{"compound": "Ag2BiSbS4", "space_group": "C2/m", "method": "PBEsol+D3", "remark": "doubtful: it includes the strain energy of another functional's geometry", "E_f [eV/atom]": -0.35}
{"compound": "hexagonal InGaO3", "space_group": "P63/mmc", "method": "RPBE", "remark": "doubtful: it includes the strain energy of another functional's geometry", "E_f [eV/atom]": -1.49}
{"compound": "MnFeNi6", "space_group": "P4/mmm", "method": "DFT-PBE", "E_f [eV/atom]": -0.11}
{"compound": "CsCl-type ruthenium aluminide", "method": "DFT (LDA)", "E_f [eV/atom]": -0.65, "measured": "formation enthalpy = -109 kJ/mol (calorimetry)"}